First-principles data

rhombohedral YCuAl₄Ge₂ [No. 166] by MACE-MPA-0 (machine-learned potential) -> C44 38.09 GPa, Poisson's ratio νH in the Hill approximation 0.293, speed of sound (longitudinal, polycrystalline) 5.467 km s⁻¹, S-wave velocity of the polycrystalline material 2.958 km s⁻¹, Debye temperature (elastic) 368.0 K
rhombohedral Sc₂InO [No. 166] by MACE-MPA-0 (machine-learned potential) -> C44 49.50 GPa, Poisson's ratio νH in the Hill approximation 0.278, speed of sound (longitudinal, polycrystalline) 5.590 km s⁻¹, S-wave velocity of the polycrystalline material 3.099 km s⁻¹, Debye temperature (elastic) 399.1 K
rhombohedral Cr₂InC [No. 160] by MACE-MPA-0 (machine-learned potential) -> C44 55.14 GPa, Poisson's ratio νH in the Hill approximation 0.287, speed of sound (longitudinal, polycrystalline) 5.458 km s⁻¹, S-wave velocity of the polycrystalline material 2.983 km s⁻¹, Debye temperature (elastic) 423.9 K
tetragonal Hf₂Ta₅ [No. 139] by MACE-MPA-0 (machine-learned potential) -> C44 44.95 GPa, Poisson's ratio νH in the Hill approximation 0.402, speed of sound (longitudinal, polycrystalline) 3.530 km s⁻¹, S-wave velocity of the polycrystalline material 1.432 km s⁻¹, Debye temperature (elastic) 179.7 K
cubic Ni₇Al [No. 225] by DFT-PBEsol -> C44 142.4 GPa, largest on-site spin moment 0.475 Bohr magnetons, Poisson's ratio νH in the Hill approximation 0.303, speed of sound (longitudinal, polycrystalline) 6.387 km s⁻¹, S-wave velocity of the polycrystalline material 3.393 km s⁻¹, Debye temperature (elastic) 512.8 K
rhombohedral Hg₄Cd₃Se₂Te₅ [No. 160] by Stillinger-Weber (force field) -> C44 16.25 GPa, Poisson's ratio νH in the Hill approximation 0.322, speed of sound (longitudinal, polycrystalline) 3.110 km s⁻¹, S-wave velocity of the polycrystalline material 1.592 km s⁻¹, Debye temperature (elastic) 167.1 K
CsCuO [I4/mmm] by PET-OMAD-S (machine-learned potential) -> C44 4.57 GPa, Poisson's ratio νH in the Hill approximation 0.348, speed of sound (longitudinal, polycrystalline) 2.817 km s⁻¹, S-wave velocity of the polycrystalline material 1.360 km s⁻¹, Debye temperature (elastic) 158.5 K
cubic CaAg [No. 221] by DFT-PBEsol -> C44 23.59 GPa, Poisson's ratio νH in the Hill approximation 0.303, speed of sound (longitudinal, polycrystalline) 3.660 km s⁻¹, S-wave velocity of the polycrystalline material 1.946 km s⁻¹, Debye temperature (elastic) 223.8 K
tetragonal Fe₄CoPdAu₂ [No. 139] by PET-OMat-S (machine-learned potential) -> C44 75.66 GPa, Poisson's ratio νH in the Hill approximation 0.334, speed of sound (longitudinal, polycrystalline) 4.239 km s⁻¹, S-wave velocity of the polycrystalline material 2.114 km s⁻¹, Debye temperature (elastic) 293.6 K
tetragonal Ca₄AsSe₂Cl [No. 139] by MACE-MPA-0 (machine-learned potential) -> C44 22.94 GPa, Poisson's ratio νH in the Hill approximation 0.234, speed of sound (longitudinal, polycrystalline) 4.959 km s⁻¹, S-wave velocity of the polycrystalline material 2.921 km s⁻¹, Debye temperature (elastic) 322.8 K
9R-ZnS by PET-MAD-S 1.6+D3(BJ) (machine-learned potential) -> C44 28.07 GPa, Poisson's ratio νH in the Hill approximation 0.313, speed of sound (longitudinal, polycrystalline) 5.407 km s⁻¹, S-wave velocity of the polycrystalline material 2.823 km s⁻¹, Debye temperature (elastic) 350.5 K; vs experimental value: ZnS (F-43m): longitudinal speed of sound = 5.398 km/s (295 K, Voigt-Reuss-Hill average of measured elastic constants), Debye temperature = 346 K (from elastic constants, from measured elastic constants); ZnS (phase not stated): Poisson's ratio = 0.29; ZnS (sphalerite, F-43m): transverse speed of sound = 2.56 km/s (mean value for mineral)
trigonal Sc₉In₂GaN₃ [No. 164] by PET-OMat-S (machine-learned potential) -> C44 83.50 GPa, Poisson's ratio νH in the Hill approximation 0.185, speed of sound (longitudinal, polycrystalline) 6.823 km s⁻¹, S-wave velocity of the polycrystalline material 4.243 km s⁻¹, Debye temperature (elastic) 535.5 K
tetragonal Ag₅Cu₃ [No. 107] by PET-MAD-S 1.6 (machine-learned potential) -> C44 53.28 GPa, Poisson's ratio νH in the Hill approximation 0.332, speed of sound (longitudinal, polycrystalline) 3.906 km s⁻¹, S-wave velocity of the polycrystalline material 1.957 km s⁻¹, Debye temperature (elastic) 263.8 K
rhombohedral ZrGeO₄ [No. 166] by MACE-MPA-0 (machine-learned potential) -> C44 167.0 GPa, Poisson's ratio νH in the Hill approximation 0.349, speed of sound (longitudinal, polycrystalline) 7.113 km s⁻¹, S-wave velocity of the polycrystalline material 3.429 km s⁻¹, Debye temperature (elastic) 525.6 K
tetragonal In₄Al₂Sb₃As₃ [No. 115] by GAM -> C44 31.10 GPa, Poisson's ratio νH in the Hill approximation 0.238, empirically estimated Vickers hardness 3.752 GPa, speed of sound (longitudinal, polycrystalline) 3.899 km s⁻¹, S-wave velocity of the polycrystalline material 2.285 km s⁻¹, Debye temperature (elastic) 237.4 K
tetragonal CoPt₃Al₂ [No. 99] by MACE-MPA-0 (machine-learned potential) -> C44 48.75 GPa, Poisson's ratio νH in the Hill approximation 0.369, speed of sound (longitudinal, polycrystalline) 4.173 km s⁻¹, S-wave velocity of the polycrystalline material 1.901 km s⁻¹, Debye temperature (elastic) 264.4 K
rhombohedral ordered Sc₀.₄In₀.₄Ga₀.₂N [No. 166] by PET-OMat-S (machine-learned potential) -> C44 68.41 GPa, Poisson's ratio νH in the Hill approximation 0.308, speed of sound (longitudinal, polycrystalline) 6.614 km s⁻¹, S-wave velocity of the polycrystalline material 3.480 km s⁻¹, Debye temperature (elastic) 509.3 K
tetragonal La₂FeAlO₆ [No. 123] by MACE-MPA-0 (machine-learned potential) -> C44 107.5 GPa, Poisson's ratio νH in the Hill approximation 0.259, speed of sound (longitudinal, polycrystalline) 6.922 km s⁻¹, S-wave velocity of the polycrystalline material 3.949 km s⁻¹, Debye temperature (elastic) 575.8 K
rhombohedral RbUF₆ [No. 148] by DFT-r2SCAN (remark: doubtful) -> C44 4.81 GPa, Poisson's ratio νH in the Hill approximation 0.262, speed of sound (longitudinal, polycrystalline) 2.359 km s⁻¹, S-wave velocity of the polycrystalline material 1.341 km s⁻¹, Debye temperature (elastic) 171.8 K
Pt5PbGe [P4/mmm] by PET-OMAD-S (machine-learned potential) -> C44 46.38 GPa, Poisson's ratio νH in the Hill approximation 0.382, speed of sound (longitudinal, polycrystalline) 3.774 km s⁻¹, S-wave velocity of the polycrystalline material 1.647 km s⁻¹, Debye temperature (elastic) 217.0 K
hexagonal MnIn₂Al₆ [No. 190] by SevenNet-l3i5 (machine-learned potential) -> C44 12.95 GPa, Poisson's ratio νH in the Hill approximation 0.416
fcc Ir [Fm-3m] by DFT (LDA) -> C44 303.9 GPa, Poisson's ratio νH in the Hill approximation 0.242, speed of sound (longitudinal, polycrystalline) 5.720 km s⁻¹, S-wave velocity of the polycrystalline material 3.338 km s⁻¹, Debye temperature (elastic) 459.4 K; vs experimental value: C44 = 270 GPa (0 K), Poisson's ratio = 0.26 (fcc, 298 K, annealed), longitudinal speed of sound = 5.32 km/s (polycrystal), transverse speed of sound = 3.29 km/s (polycrystal), Debye temperature = 420 K (low-temperature value)
tetragonal HfFeIr₂Co₂Al₂ [No. 115] by MACE-MPA-0 (machine-learned potential) -> C44 114.8 GPa, Poisson's ratio νH in the Hill approximation 0.345, speed of sound (longitudinal, polycrystalline) 5.080 km s⁻¹, S-wave velocity of the polycrystalline material 2.469 km s⁻¹, Debye temperature (elastic) 343.8 K
Ni4GeSi3 [P4mm] by GFN1-xTB (tight binding) -> C44 15.77 GPa, Poisson's ratio νH in the Hill approximation 0.397, speed of sound (longitudinal, polycrystalline) 4.334 km s⁻¹, S-wave velocity of the polycrystalline material 1.790 km s⁻¹, Debye temperature (elastic) 254.2 K
trigonal ordered Mg₀.₅Zn₁.₅RhSi [No. 156] by PET-OMat-S (machine-learned potential) -> C44 57.52 GPa, Poisson's ratio νH in the Hill approximation 0.267, speed of sound (longitudinal, polycrystalline) 5.541 km s⁻¹, S-wave velocity of the polycrystalline material 3.123 km s⁻¹, Debye temperature (elastic) 416.4 K
trigonal HfMn₃Zn₈ [No. 156] by MACE-MPA-0 (machine-learned potential) -> C44 38.15 GPa, Poisson's ratio νH in the Hill approximation 0.272, speed of sound (longitudinal, polycrystalline) 4.226 km s⁻¹, S-wave velocity of the polycrystalline material 2.367 km s⁻¹, Debye temperature (elastic) 319.2 K
tetragonal CrV₂ZnN [No. 123] by SevenNet-0 (machine-learned potential) -> C44 44.27 GPa, Poisson's ratio νH in the Hill approximation 0.395, speed of sound (longitudinal, polycrystalline) 7.110 km s⁻¹, S-wave velocity of the polycrystalline material 2.958 km s⁻¹, Debye temperature (elastic) 438.8 K
tetragonal Hf₅MoNi₄ [No. 123] by SevenNet-l3i5 (machine-learned potential) -> C44 31.40 GPa, Poisson's ratio νH in the Hill approximation 0.393, speed of sound (longitudinal, polycrystalline) 4.075 km s⁻¹, S-wave velocity of the polycrystalline material 1.709 km s⁻¹, Debye temperature (elastic) 225.6 K
RuPd3Co2 [P3m1] by PET-OMat-S (machine-learned potential) -> C44 58.60 GPa, Poisson's ratio νH in the Hill approximation 0.327, speed of sound (longitudinal, polycrystalline) 5.170 km s⁻¹, S-wave velocity of the polycrystalline material 2.622 km s⁻¹, Debye temperature (elastic) 365.7 K
tetragonal Cu₃BiTe₄ [No. 121] by MACE-MPA-0 (machine-learned potential) -> C44 8.43 GPa, Poisson's ratio νH in the Hill approximation 0.410, speed of sound (longitudinal, polycrystalline) 2.800 km s⁻¹, S-wave velocity of the polycrystalline material 1.095 km s⁻¹, Debye temperature (elastic) 119.6 K
tetragonal Cr₄ZnGa [No. 129] by PET-OMat-S (machine-learned potential) (remark: not the ground state) -> C44 67.53 GPa, Poisson's ratio νH in the Hill approximation 0.148, speed of sound (longitudinal, polycrystalline) 4.826 km s⁻¹, S-wave velocity of the polycrystalline material 3.101 km s⁻¹, Debye temperature (elastic) 433.2 K
Ti2W2Cu3 [P3m1] by EAM (force field) -> C44 35.29 GPa, Poisson's ratio νH in the Hill approximation 0.331, speed of sound (longitudinal, polycrystalline) 4.830 km s⁻¹, S-wave velocity of the polycrystalline material 2.428 km s⁻¹, Debye temperature (elastic) 330.3 K